HISS predicts that the (11-20) surface plane of trigonal ordered ZnS0.25Se0.75 (P3m1, No. 156) (thickness t = 3.9 Å) has a calculated minimum direct band gap of 4.250 eV. LDA predicts that the (110) surface plane of tetragonal IrNi4Zn5 (P4/mmm, No. 123) (thickness t = 8.3 Å) (remark: doubtful: it includes the strain energy of another functional's geometry) has a surface formation energy of 2.42 J m-2. PBEsol predicts that a neutral manganese vacancy defect (VMn) in a sheet of MnTeMoO6 (supercell size: 36 atoms) has a VBM depth below vacuum of 5.92 eV. HSE12+SOC gives the (100) surface plane of tetragonal SrTiN2 (P4/nmm, No. 129) (thickness t = 17.3 Å) a calculated minimum direct band gap of 2.694 eV. When bulk SrTiN2 (P4/nmm) is measured, the band gap is 1.63 eV (polycrystal, optical absorption edge).